| Formula | Space group | System | Functional | Remark | Result | experiment |
|---|---|---|---|---|---|---|
| hcp zinc | - | - | r2SCAN | - | density of states within about 0.2 eV of the Fermi level 0.170 states/eV per atom; mean Fermi velocity 15.24 10⁵ m/s | - |
| Li₂ClF(110) slab | No. 123 | 4.8 Å film | r2SCAN+D3(BJ) | doubtful: the cells may differ in a second way, such as a distortion that only some of them made, so their differences needn't come from the stated change | ionization potential 8.10 eV | - |
| ScSbSe₂Te | No. 160 | 2D sheet, 1 layer | rev-vdW-DF2 | - | calculated band gap 1.25 eV | - |
| ZrTiNi₈As₄ | No. 65 | - | LDA | - | density of states within about 0.4 eV of the Fermi level 0.758 states/eV per atom | - |
| zinc-blende NbN | F-43m | (110) surface, 10.1 Å film | PBE | - | density of states within about 0.2 eV of the Fermi level 0.608 states/eV per atom | - |
| D019 WCo₃ | No. 194 | - | EAM (force field) | - | volume 12.1 Å³ per atom | volume 11.69 Å³/atom (diffraction) |
| ZrAg | R-3m | - | PBEsol | - | density of states within about 0.4 eV of the Fermi level 0.908 states/eV per atom | - |
| indium bismuthide | No. 129 | - | PBE | doubtful | mean Fermi velocity 6.664 10⁵ m/s | - |
| CoNiCu(11-20) slab | No. 156 | 3.7 Å film | PBEsol | - | net moment 0.84 μB per atom | - |
| PtNi2 | Immm | - | PBEsol | - | energy of formation -0.06 eV per atom | - |
| CaCoAuAl₉ | No. 187 | neutral cobalt interstitial, 24-atom cell, from the pure elements | PBEsol | - | defect formation energy -0.19 eV | - |
| 2H-BaCoO3 | P63/mmc | - | r2SCAN | - | lattice constant a 5.657 Å; lattice constant c 4.705 Å | a = 5.652, c = 4.763 Å (2H-BaNiO3 type) |
| Ta2S5 | C2/m | - | PBE+D3(BJ) | - | lattice constant a 15.32 Å; lattice constant b 3.391 Å; lattice constant c 5.644 Å; density 6.154 g/cm³; mean distance to the nearest neighbour 2.405 Å; β of the conventional cell 106.0 ° | - |
| SnSi₂N₄(010) slab | No. 11 | 7.6 Å film | rSCAN | doubtful: it includes the strain energy of another functional's geometry | surface energy 2.15 J/m² | - |
| Sn₂SiGeO₈ | No. 44 | - | rigid-ion Morse (force field) | - | highest zone-centre vibration of the computed cell 972.1 cm⁻¹ | - |
| GeSc₂Se₃S | No. 44 | - | PBE | - | density 4.418 g/cm³; mean distance to the nearest neighbour 2.645 Å; lattice constant a 5.434 Å; lattice constant b 5.454 Å; lattice constant c 10.95 Å; mean distance from Se to its 4 nearest neighbours 2.727 Å | - |
| Cd₄HgS₅(100) slab | No. 119 | 6.3 Å film | PBE | - | mean distance to the nearest neighbour 2.515 Å; distance between the film's outermost nuclei 4.566 Å; shortest distance between two atoms 2.485 Å | - |
| Ga₂Al₂NAsP₂ | No. 8 | - | GFN1-xTB (tight binding) | - | volume 19.3 Å³ per atom | - |
| GeBiSbSe4 | R3m | sheet, 1 layer | LDA | - | cleavage energy 0.36 J/m² | - |
| cadmium diarsenide | No. 98 | - | PBEsol | - | volume 24.6 Å³ per atom | - |
| lithium antimonide(111) slab | No. 221 | 7.1 Å film | MACE-MPA-0 (machine-learned potential) | - | surface energy 0.40 J/m² | - |
| GeScSbSe4 | R3m | - | vdW-DF-cx | - | energy of formation -0.49 eV per atom | - |
| strontium(001) slab | No. 229 | 16.3 Å film | r2SCAN+rVV10 | doubtful | density of states within about 0.2 eV of the Fermi level 1.685 states/eV per atom | - |
| MoFe₂B₄(001) slab | No. 71 | 6.3 Å film | PBEsol | - | mean distance to the nearest neighbour 1.942 Å; distance between the film's outermost nuclei 4.561 Å; shortest distance between two atoms 1.796 Å | - |